Computed values

InAl3N3P in Pm, No. 6, -2.25% biaxial strain in the (001) plane, other dimensions held by PBEsol → E(ε) − E(0) 15.98 meV per atom, direction-averaged in-plane stress σ_ip (positive for tension) -8.470 GPa
BaSr2Mg in Fm-3m by HSE06 → enthalpy of formation 0.05 eV atom⁻¹
Cd4SSe2Te in P-4m2, No. 115 by GAM → cell volume per atom 31.9 A^3/atom
RbCsMgBrCl3 in I4mm, No. 107 by r²SCAN+D3(BJ) → electron band mass 0.40 mₑ
TiAgZnIn in P4mm by PBEsol+DMFT → highest long-lived on-site d-electron moment in the paramagnetic (PM) phase 0.439 μB, max. d-shell μ_inst 1.743 μB, ratio of the quasiparticle effective mass to the band mass 1.374
orthorhombic OsB2 by r²SCAN → cell volume per atom 9.1 A^3/atom [observed: volume = 9.14 Å³/atom (diffraction)]
WCo4Al3 intermetallic in I4/mmm, No. 139 by WC → magnetic moment per atom 0.34 μB/atom
InAl4PAs4 in Imm2, No. 44 by optB88-vdW → cell volume per atom 24.1 A^3/atom
Ir5Pt3 intermetallic in P4/mmm, No. 123 by BEEF-vdW → average DOS within approximately ±0.2 eV of the Fermi level 1.402 states/eV per atom
Sr2TlInCl2Br4 in Pm by r²SCAN → mean interatomic distance between indium and its 4 nearest neighbouring atoms 3.142 angstrom, mean interatomic distance between thallium and its 4 nearest neighbouring atoms 3.252 angstrom
Zr2N2O in I4/mmm, No. 139 by r²SCAN (remark: doubtful) → electron band mass 0.37 mₑ
HfZr2TiO8 (hafnium zirconium titanium oxide) in Imm2, No. 44 by PBEsol → cell volume per atom 12.0 A^3/atom